Calculated properties

rhombohedral Ba₂BiTaO₆ was studied in PBEsol, where its calculated electronic band gap equals 2.4 eV. In the lab, Ba2BiTaO6 (R-3) shows a band gap of 3.2 eV (film, 40 nm, optical absorption).
monoclinic TiPt₂NiSi₄ [Pm] (+2% equibiaxial strain in (010), other strain components zero) was studied in PBEsol, where its calculated electronic band gap equals 0.0 eV.
rhombohedral ordered Hg₀.₅Mg₀.₅O [R3m] was studied in PBEsol, where its calculated electronic band gap equals 0.0 eV.
orthorhombic ordered GeS₀.₅Se₀.₅ [Pmn2₁] was studied in HSE06@PBE, where its calculated electronic band gap equals 1.3 eV. Measurements on GeS0.5Se0.5 (alloy, Pnma) find a band gap of 1.28 eV (optical absorption).
trigonal WMoSTe₃ [P3m1] was studied in GW (G0W0 from PBE), where its calculated electronic band gap equals 0.8 eV.
monoclinic B₆P₅N [Cm] was studied in LDA, where its calculated electronic band gap equals 1.2 eV.
NbZr2CN2 [I4mm] (on the lattice of HfZr2CN2) was studied in PBE, where its calculated electronic band gap equals 0.0 eV.
Li3PS4 [I-42m] (+2% uniaxial strain along [110]) was studied in HSE06@PBE, where its calculated electronic band gap equals 4.0 eV.
Within HSE06@PBE, vacancy-ordered double perovskite Cs₂SnCl₆ (-0.75% (001) biaxial strain) is found to have a calculated electronic band gap of 4.0 eV. As measured, unstrained Cs2SnCl6 (cubic vacancy-ordered perovskite, Fm-3m) has an optical gap of 4.4 eV (powder, optical absorption).
rhombohedral Ag₂TaNbO₆ [R3] (-2% (11-20) biaxial strain) was studied in PBE, where its calculated electronic band gap equals 1.9 eV.
hexagonal Ga₃PAs₂ [P6₃mc] was studied in HSE06@PBE, where its calculated electronic band gap equals 1.5 eV.
Within GW (G0W0 from LDA), GaAlN2 [P3m1] is found to have a calculated electronic band gap of 4.4 eV.